Compound & Symmetry & System & Functional & Remark & Result & experimental value \\
\hline
Au3HfPdSc & Imm2, #44 & - & HISS & - & atomic volume 17.9 Å3/atom & - \\
CuIn4 & Pm-3m, #221 & - & DFT-PBEsol & - & bulk modulus K 47 GPa & - \\
Mn3V2O8 & P-1 & - & MS0 & doubtful: it includes the strain energy of another functional's geometry & heat of formation -2.23 eV per atom & - \\
fluorite-type Cl2Sr & Fm-3m, #225 & under biaxial strain of +2.4% in the (111) plane, other dimensions fixed & HSE03 & - & calculated band gap Eg 6.17 eV & unstrained Cl2Sr (Fm-3m): band gap = 7.5 eV \\
ordered Ba0.25Ca0.75Se & P4/mmm, #123 & external pressure of 8 GPa & DFT-r2SCAN & - & (V − V0)/V0 -12.19 % & - \\
AgAuInSn & I-4m2, #119 & - & DFT-r2SCAN & - & heat of formation 0.04 eV per atom & - \\
InIr5 & P-62m, #189 & - & PET-OMAD-S (machine-learned potential) & - & modulus of rigidity (Hill average) 115.0 GPa; Hill Young's modulus EH 303.0 GPa; stiffness matrix element C11 448.3 GPa; stiffness matrix element C12 182.8 GPa; stiffness matrix element C13 184.7 GPa; stiffness matrix element C33 483.6 GPa & - \\
kesterite-type Cu2S4SnZn & - & +3% uniaxial deformation along [001], cell otherwise fixed & DFT-PBEsol & - & energy difference ΔE with respect to the unstrained lattice 5.593 meV atom⁻¹; uniaxial normal stress (compression negative) 3.030 GPa & - \\
Gd2BiO2 & I4/mmm & +1% uniaxial strain along [001] & MACE-MPA-0 (machine-learned potential) & - & energy difference ΔE with respect to the unstrained lattice 0.446 meV atom⁻¹; uniaxial normal stress (compression negative) 0.660 GPa & - \\
Lu3ScSe3O4 & Amm2 & - & SevenNet-l3i5 (machine-learned potential) & - & bulk modulus K 83 GPa & - \\
LaAuGa6 & P4/mmm & - & SOGGA11 & - & atomic volume 20.4 Å3/atom & - \\
NiY2Zn & P4/mmm, #123 & lattice fixed to that of Y2AuZn & DFT-r2SCAN & - & density of states within about 0.2 eV of the Fermi energy 0.644 states/eV per atom; ⟨vF⟩ 4.740 10⁵ m/s & - \\
Si2Sn & I41/amd, #141 & - & DFT-PBEsol & - & lowest ω_opt(Γ) (< 0 if imaginary) 66.75 cm⁻¹; isotropic average of the lattice thermal conductivity tensor at room temperature 37.79 W/(m K); κph(300 K) perpendicular to the c axis 43.01 W/(m K); c-axis phonon thermal conductivity κph at room temperature 27.33 W/(m K); isotopically pure lattice thermal conductivity κ_pure at room temperature, averaged over x, y and z 42.41 W/(m K) & - \\
CNbTaTe2 & C2/m, #12 & - & DFT (LDA) & doubtful: it includes the strain energy of another functional's geometry & heat of formation -0.53 eV per atom & - \\
MnPd2Pb & Fm-3m & +1.2% biaxial strain in the (001) plane & PET-OMat-S (machine-learned potential) & - & atomic volume 17.6 Å3/atom & - \\
AlBCd4Ir4 & C2/m, #12 & - & DFT-r2SCAN & - & D_calc 12.59 g cm⁻³; mean nearest-neighbour (NN) spacing 2.397 Å; lattice parameter along the a axis 6.557 Å; lattice constant b 8.600 Å; lattice parameter c 6.554 Å; lattice angle β of the conventional cell 116.3 ° & - \\
CoFe3Ni2 & P4/mmm, #123 & - & EAM (force field) & without LO-TO splitting & ω_max(Γ) 297 cm⁻¹ & - \\
Bi2O2Se & I4/mmm & +1.5% biaxial strain in the (110) plane & DFT-PBEsol & - & strain perpendicular to the (110) plane -0.841 % & - \\
CoGe2NiSi2 & R-3m, #166 & - & OFR2 & - & density of states within about 0.2 eV of the Fermi energy 0.195 states/eV per atom & - \\
MgGa2GeO6 & R3 & on the lattice of MgGa2SnO6 & HSE06+BSE & - & n(589 nm) with excitonic effects 2.076 & - \\
Ag2CuSiTe4 & I-42m & - & r2SCAN+SOC & - & atomic volume 28.7 Å3/atom & - \\
SZn & R3m, #160 & (0001)-plane biaxial strain: +1.5% & Stillinger-Weber (force field) & without LO-TO splitting & ω_max(Γ) 468 cm⁻¹ & unstrained SZn (F-43m): highest zone-centre phonon = 277.5 cm⁻¹ (16 K, Raman scattering) \\
Br3Cl2ISc2 & P1, #1 & - & rVV10 & - & mh* (harmonic average over directions) 1.182 m₀; modulus of rigidity (Hill average) 7.25 GPa; Hill Young's modulus EH 18.70 GPa; Γ-point frequency of the computational cell's topmost phonon branch 305.0 cm⁻¹; enthalpy of mixing ΔH_mix from the C2/m end members ScClI2 and ScClBr2 3.865 meV atom⁻¹; polycrystalline Poisson's ratio ν (Hill average) 0.289 & - \\
AgLaSi & I41md, #109 & lattice fixed to that of LaZnSi & DFT (LDA) & - & calculated band gap Eg 0.00 eV & - \\